BaLaScO₄ (I4mm) | PBE | volume: 15.7 Å³/atom
ZrTaW₂Si₈ (C222), -1% [100] uniaxial strain | PBEsol | longest distance from Ta to its first shell of neighbours: 3.240 Å | mean transverse strain: 0.225 %
zinc-blende CdS, biaxial ε_∥ = -1%, (110) plane | Stillinger-Weber (force field) | energy relative to the unstrained cell: 2.105 meV/atom | mean in-plane stress, positive in tension: -1.372 GPa
Ag2In2Si (Cm) | PBEsol | density of states within about 0.2 eV of the Fermi level: 0.367 states/eV per atom
Hf3S2Se3Te (P3m1), +2.4% biaxial strain in the (0001) plane, other dimensions held | r2SCAN+D3(BJ) (remark: doubtful: the gap is so narrow that the bands may be crossed or inverted) | computed band gap: 0.04 eV
CoCu (P3m1), biaxial ε_∥ = -1.5%, (0001) plane | PBE | lattice constant a: 2.473 Å | lattice constant c: 12.67 Å | density: 9.094 g/cm³ | mean distance to the nearest neighbour: 2.456 Å | shortest distance from Co to its first shell of neighbours: 2.423 Å | longest distance from Co to its first shell of neighbours: 2.583 Å
HfZrTaO₆ (P3m1) | PBEsol | density of states within about 0.2 eV of the Fermi level: 0.684 states/eV per atom
Ga₇P₆As (R3m) | LDA | transverse speed of sound in a polycrystal: 3.517 km/s | elastic Debye temperature: 427.4 K
MgAg2CoF7 (Ima2) | PBE+U | formation energy: -2.32 eV/atom
PbSe, sheet | PBE | electron affinity: 3.12 eV
AlNb (P4/mmm), on the lattice of AlMn | PBE | density of states within about 0.2 eV of the Fermi level: 0.542 states/eV per atom | shear modulus (Hill average): 97.42 GPa | Young's modulus (Hill average): 266.4 GPa | elastic constant C11: 472.8 GPa | elastic constant C12: 241.3 GPa | elastic constant C13: 291.4 GPa
B₂NP (P-3m1) | LDA (VWN) | density of states within about 0.2 eV of the Fermi level: 0.289 states/eV per atom | mean Fermi velocity: 9.713 10⁵ m/s
CeY (R-3m) | PBEsol | density of states within about 0.2 eV of the Fermi level: 3.080 states/eV per atom | mean Fermi velocity: 1.647 10⁵ m/s | spin polarisation near the Fermi level: 40.19 % | largest spin moment on one atom: 0.673 μB
4H-SiC (P6₃mc), +1.6% [1-100] uniaxial strain | PBE+D3 | volume: 10.5 Å³/atom [observed: unstrained SiC (R3m): volume = 10.33 Å³/atom (diffraction)]
InGa₂P₃ (Cmc2₁), +2% [100] uniaxial strain, lateral dimensions fixed | GLLB-SC | computed band gap: 1.86 eV
ordered W₀.₇₅Mo₀.₂₅SSe (Pmm2) | HSE06@PBE | computed band gap: 1.23 eV